Q: What does SCAN give for Ba₂O₆ScTa (space group No. 123) (P4/mmm order with 33% unlike pairs)?
A: The computed band gap is 1.41 eV.
In experiments on Ba2O6ScTa (Fm-3m), the band gap is 4.66 eV (powder, diffuse reflectance).

Task: estimate the HSE06@PBE result for hexagonal Lu₂O₃.
Answer: computed band gap 5.81 eV
Experimentally, Lu2O3 (cubic, Ia-3) has a band gap of 5.8 eV.

Q: What does rev-vdW-DF2 give for PdMoTe4 (space group P-3m1) (at 2 GPa)?
A: The computed band gap is 0.00 eV.

Q: What does HSE06@PBE give for HfO₄Zr (space group No. 115)?
A: The computed band gap is 6.27 eV.

Task: estimate the HSE06 result for hexagonal BN.
Answer: computed band gap 4.83 eV
Experimentally, BN (P63/mmc) has a band gap of 6.4 eV (hexagonal, approximate).

Task: estimate the rVV10 result for PtCdSi (space group F-43m).
Answer: computed band gap 0.00 eV

Task: estimate the LDA result for CdMg₄SeTe₄ (space group No. 166).
Answer: computed band gap 0.00 eV

Task: estimate the HSE06@PBE result for AsB₃Ga₃N₅ (space group No. 8) (+2.4% uniaxial strain along [100]).
Answer: computed band gap 1.35 eV

Q: What does HSE06@PBE give for C₂SiZr (space group No. 156) (P3m1 order with 25% unlike pairs)?
A: The computed band gap is 0.96 eV.

Task: estimate the r2SCAN result for perovskite-type NbO₃Rb (space group No. 38).
Answer: computed band gap 2.55 eV

Q: What does HSE03 give for Al₂AsP (space group No. 160) (on the lattice of Ga2PAs)?
A: The computed band gap is 1.85 eV.

Q: What does r2SCAN give for tetragonal PtS (+3% biaxial strain in the (100) plane)?
A: The computed band gap is 0.20 eV.
In experiments on PtS (tetragonal, B17, P42/mmc), the band gap is 0.64 eV (polycrystal, thermal gap, p-type).

Q: What does GW (G0W0@PBE) give for Cl₃KNa₂ (space group No. 71)?
A: The computed band gap is 7.85 eV.

Task: estimate the PBE0 result for NbO₈Sc₂Ta (space group No. 82) (-2% biaxial strain in the (001) plane).
Answer: computed band gap 5.82 eV

Q: What does PBEsol give for a two-dimensional structure of S₄SnTa?
A: The computed band gap is 0.00 eV.

Task: estimate the HSE06@PBE result for F₄NaP (space group No. 166).
Answer: computed band gap 4.59 eV

Q: What does HSE06@PBE give for CdMgO₄Pb₂ (space group No. 6)?
A: The computed band gap is 2.91 eV.

Task: estimate the LDA result for MoS₄W (space group No. 187) (at 1.5 GPa).
Answer: computed band gap 0.65 eV
Measurements on MoS4W (alloy, P63/mmc) at ambient pressure find a band gap of 1.4 eV (photoluminescence at ambient conditions).

Q: What does HSE06 give for As₂Ga₇P₅ (space group No. 160) (-1.5% biaxial strain in the (10-10) plane)?
A: The computed band gap is 1.88 eV.

Task: estimate the HSE06@PBE result for CaFCl (space group F-43m).
Answer: computed band gap 8.24 eV

Task: estimate the PBE0 result for Ge₂N₂O (space group No. 36).
Answer: computed band gap 4.86 eV

Q: What does rSCAN give for CaI₃Rb (space group No. 62)?
A: The computed band gap is 3.85 eV.

Q: What does GW (G0W0@PBE) give for Ge₅STe₄ (space group No. 8) (+1.2% biaxial strain in the (001) plane)?
A: The computed band gap is 0.54 eV.

Task: estimate the HSE06@PBE result for AuF₆Li (space group No. 148) (-1.6% biaxial strain in the (0001) plane).
Answer: computed band gap 4.41 eV